Simulation summary

In the lab, unstrained RuAl (Pm-3m) shows a bulk modulus of 208 GPa (polycrystal, experimental column of Table 8). According to DFT-LDA, B2 ruthenium monoaluminide in Pm-3m, No. 221 (on the lattice of RuSi) has a bulk modulus B of 300 GPa.

When ZnO (Fm-3m) is measured, the bulk modulus is 202.5 GPa (powder, 300 K, high-pressure X-ray diffraction). According to MACE-MPA-0 (machine-learned potential), rock-salt zinc(II) oxide in Fm-3m, No. 225 has a bulk modulus B of 183 GPa.

Experimentally, Si (Fd-3m) has a bulk modulus of 97.7 GPa. At the GGA-PBEsol level, 2H-elemental silicon shows a bulk modulus B of 94 GPa.

According to MACE-MPA-0 (machine-learned potential), Mn2Rh3Ni3 in P-4m2, No. 115 has a bulk modulus B of 194 GPa.

According to SevenNet-l3i5 (machine-learned potential), Ta4VN5 in I4/m, No. 87 has a bulk modulus B of 329 GPa.

According to EAM (force field), PdNi in Fd-3m, No. 227 has a bulk modulus B of 155 GPa.

According to PET-OMat-S (machine-learned potential), ScBiAl2O6 in R3, No. 146 has a bulk modulus B of 159 GPa.

Experimentally, HfN (Fm-3m) has a bulk modulus of 306 GPa (rock salt, from single-crystal elastic constants). According to GGA-PBE, rock-salt hafnium mononitride has a bulk modulus B of 267 GPa.

At the rVV10 level, TaTi3C4 in Pm-3m, No. 221 shows a bulk modulus B of 264 GPa.

According to DFT-LDA, ordered In0.5Al0.5Bi in R-3m, No. 166 has a bulk modulus B of 56 GPa.

At the GGA-PBE level, Pb2F2ClBr in P4mm, No. 99 shows a bulk modulus B of 33 GPa.

According to rigid-ion Morse (force field), Sn2GeSiO8 in Cmm2 has a bulk modulus B of 248 GPa.

At the AM05 level, molybdenum monocarbide in Fm-3m, No. 225 (on the lattice of VC) shows a bulk modulus B of 665 GPa.

At the SevenNet-0 (machine-learned potential) level, Ru3Co2Al5 in P2/m, No. 10 shows a bulk modulus B of 184 GPa.

According to PET-MAD-S 1.6 (machine-learned potential), CsKCa2Sb2 in Pmmm, No. 47 has a bulk modulus B of 20 GPa.

According to PET-OMat-S (machine-learned potential), IrAuAg2 in Pmm2, No. 25 has a bulk modulus B of 149 GPa.

In the lab, Li3P (hexagonal Na3As-type, P63/mmc) shows a bulk modulus of 30 GPa (powder, 300 K, XRD pressure-volume data). At the GGA-PBE level, Li3P in P6/mmm shows a bulk modulus B of 29 GPa.

At the MACE-MPA-0 (machine-learned potential) level, BaYAg2O5 in P4/mmm, No. 123 shows a bulk modulus B of 86 GPa.

At the r2SCAN meta-GGA level, V3InN4 in Pm-3m (remark: not the ground state; doubtful) shows a bulk modulus B of 237 GPa.

According to optB88-vdW, KSb2 in Fd-3m, No. 227 has a bulk modulus B of 32 GPa.

At the GGA-PBEsol level, CSi5 in P3m1, No. 156 shows a bulk modulus B of 102 GPa.

According to GGA-PBEsol, MgZnNF in P-6m2, No. 187 has a bulk modulus B of 119 GPa.

When TiAl3 (I4/mmm) is measured, the bulk modulus is 105.6 GPa (tI8, polycrystal, average of single-crystal constants). According to GGA-PBE, D022 titanium trialuminide has a bulk modulus B of 106 GPa.

At the rev-vdW-DF2 level, CsGeBrI2 in P4/mmm, No. 123 shows a bulk modulus B of 22 GPa.